Calculated properties

[r2SCAN] Mn3FeB3C (Pm), under biaxial strain of +1.6% in the (001) plane: computed band gap = 0.00 eV
[vdW-DF-C09] Sc4SbTe4 (I4/m), at the lattice parameters of Sc4AsTe4: computed band gap = 0.00 eV
[r2SCAN] trigonal barium silicide, -1% strain applied along the [1-100] axis: computed band gap = 0.00 eV; vs experiment: unstrained BaSi2 (phase not stated): band gap 1.3 eV (approximate value)
[DD-RSH-CAM+SOC] ScAgTe2 (P3m1): computed band gap = 1.11 eV
[HSE06+D3(BJ)] C6H8Al2O4 (P-1): computed band gap = 3.74 eV
[r2SCAN] Ca3FeRuO8 (R3m): computed band gap = 0.00 eV
[HSE06] PtCu3 (Pmm2), -3% uniaxial strain along [010]: computed band gap = 0.00 eV; vs experiment: unstrained PtCu3 (disordered fcc (A1), Fm-3m): band gap 0 eV (metallic, no gap)
[HSE06] Bi6S2Te7 (C2/m): computed band gap = 0.98 eV
[PBEsol] ZnCdHg4S2Se4 (Cm), +1.5% biaxial strain in the (100) plane: computed band gap = 0.00 eV
[PBEsol] LaGa6Al (P4/mmm), +1% strain applied along the [110] axis: computed band gap = 0.00 eV
[r2SCAN+SOC] Ca2MgHg4Ga3 (P-4m2), at the lattice parameters of Ca2MgAu4Ga3: computed band gap = 0.00 eV
[HSE06+D3] magnesium metagermanate (P21/m), -3% strain applied along the [010] axis: computed band gap = 5.44 eV; vs experiment: unstrained MgGeO3 (Pbca): optical gap 5.68 eV (polycrystal, 295 K, diffuse reflectance)
[r2SCAN] dicobalt nitride (P-31m): computed band gap = 0.00 eV
[LDA] Sr3Al2Ge2 (Immm), under biaxial strain of -0.75% in the (100) plane: computed band gap = 0.00 eV
[HSE12s] MgHfPtZn (P4/nmm): computed band gap = 0.00 eV
[HSE06] MgCdSi2As4 (Aem2): computed band gap = 0.23 eV
[r2SCAN] Y2Pd3ZnSi4 (P-4m2), under biaxial strain of -1% in the (001) plane: computed band gap = 0.00 eV
[HSE06] LaY4Cd5 (P4/mmm): computed band gap = 0.00 eV
[HLE17] stannic sulfide (R-3m), +2.4% strain applied along the [1-100] axis: computed band gap = 1.62 eV; vs experiment: unstrained SnS2 (berndtite, P-3m1): band gap 2.1 eV
[GW (G0W0@r2SCAN)] Zn2CdTe3 (Cmc21): computed band gap = 2.16 eV
[HSE06] Y5TiZn6 (Immm): computed band gap = 0.00 eV
[HSE06] IrGe (P21/c): computed band gap = 0.00 eV; vs experiment: IrGe (phase not stated): band gap 0 eV (a metal, no gap)
[PBEsol] WMo2S6, 2D sheet, +1.5% in-plane biaxial strain: computed band gap = 1.47 eV
[DD-PBE0] C26H18Se2 (P-1): computed band gap = 3.69 eV